Computed values

When CaPd5AlGa in Cmcm, No. 63 is calculated with r²SCAN, the cell volume per atom is 15.8 Å³ per atom.

When C10H6As4Se4 in Fmmm, No. 69 is calculated with LDA, the cell volume per atom is 15.6 Å³ per atom.

We ran GGA-PBEsol on CdCN2 in R-3m and found that its cell volume per atom is 13.1 Å³ per atom. In the lab, CdCN2 (R-3m) shows a volume of 13.10 Å³/atom (diffraction).

We ran HSE12 on Ag8Ni in I4/mmm, No. 139 ((001) in-plane biaxial strain of +1.5%) and found that its cell volume per atom is 17.0 Å³ per atom.